Calculated properties

According to PBE, CaO6Sr2Te in C2/m has an electron effective mass of 0.53 electron masses.
According to PBE, Li5O5Ta in C2/m (+1.6% uniaxial strain along [100]) has a longest distance from Ta to its first shell of neighbours of 2.010 Å and a mean transverse strain of -0.260 %.
According to GFN1-xTB (tight binding), SnGe3 in P-4m2 has a volume of 26.1 Å³ per atom.
According to LDA, CFeGaMn2 in P4/mmm has a density of states within about 0.2 eV of the Fermi level of 0.846 states/eV per atom, a spin polarisation near the Fermi level of -30.40 % and a largest spin moment on one atom of 1.295 μB.
At the PBEsol level, Sr3Zr2TiO9 in Cmmm shows a volume of 13.3 Å³ per atom.
At the PBE level, HfTiO4 in P21/c (+2.25% shear strain between [001] and [010]) shows an electron effective mass of 1.05 electron masses.
At the PBE level, RhCu in R-3m (at 12 GPa) shows a volume of 12.5 Å³ per atom.
According to MACE-MPA-0 (machine-learned potential), beta-Sn3N4 in P63/m (remark: without LO-TO splitting) has a highest zone-center phonon of 705 cm⁻¹.
At the PBEsol level, lithium strontium orthosilicate in P3121 (+2.25% shear strain between [11-20] and [1-100]) shows an energy relative to the unstrained cell of 0.992 meV/atom and a shear stress of 1.248 GPa.
According to PBEsol, FeNi4Pd2Pt in Pmm2 (+0.5% biaxial strain in the (010) plane) has a longest distance from Pt to its first shell of neighbours of 2.735 Å and a strain normal to the (010) plane of -0.589 %.
At the PBEsol level, SC16 gallium(III) arsenide in Pa-3 (at 4 GPa) shows a volume of 19.7 Å³ per atom. As measured, GaAs (F-43m) at ambient pressure has a volume of 22.59 Å³/atom (diffraction).
At the LDA level, AuO4Re in I41/a shows a hole mass (harmonic mean over directions) of 1.525 m_e.
At the r2SCAN level, SeTe3Zn4 in I-42m shows an electron effective mass of 0.12 electron masses.
At the PBE+D3(BJ) level, MoS2Se2W in P-3m1 (-1% uniaxial strain along [1-100]) shows a theoretical smallest direct gap of 1.433 eV. In experiments on MoS2Se2W (alloy, P63/mmc), the optical gap is 1.74 eV (nanostructure, UV-Vis absorbance).
At the HSE06@PBE level, rhodium sesquioxide in R-3c (+1.6% biaxial strain in the (0001) plane, other dimensions held) shows a theoretical smallest direct gap of 2.038 eV. Measurements on unstrained Rh2O3 (III, Pbca) find a band gap of 1.2 eV.
At the PBE+U level, HfO6TiZr in Imm2 shows a theoretical smallest direct gap of 2.199 eV.
According to PBEsol, MgAl in Fd-3m has a density of 2.228 g/cm³, a mean distance to the nearest neighbour of 3.001 Å and a lattice constant a of 8.489 Å.
According to PBEsol0, Al2AsP in P3m1 (P3m1 order with 17% unlike pairs) has a theoretical band gap of 2.53 eV.
At the LDA level, tetragonal perovskite barium titanium oxide (remark: doubtful: it includes the strain energy of another functional's geometry) shows an energy relative to the Pm structure of 0.47 meV/atom.
At the PBE level, MgAl2 in P-3m1 (on the lattice of CdAl2) shows a mean Fermi velocity of 11.63 10⁵ m/s.
At the r2SCAN level, Ge2PbSi in P-4m2 (on the lattice of SnSiGe2) shows a density of states within about 0.2 eV of the Fermi level of 0.042 states/eV per atom.
At the PBE level, C2SiW in P63mc (-3% biaxial strain in the (0001) plane) shows a lowest optical phonon at the zone centre (negative if imaginary) of 58.02 cm⁻¹.
At the r2SCAN level, N2TaTi in P3m1 (+1.6% biaxial strain in the (0001) plane) shows a strain normal to the (0001) plane of -1.566 %.
According to r2SCAN, GePd2Ru2Si in P-6m2 has a volume of 13.9 Å³ per atom.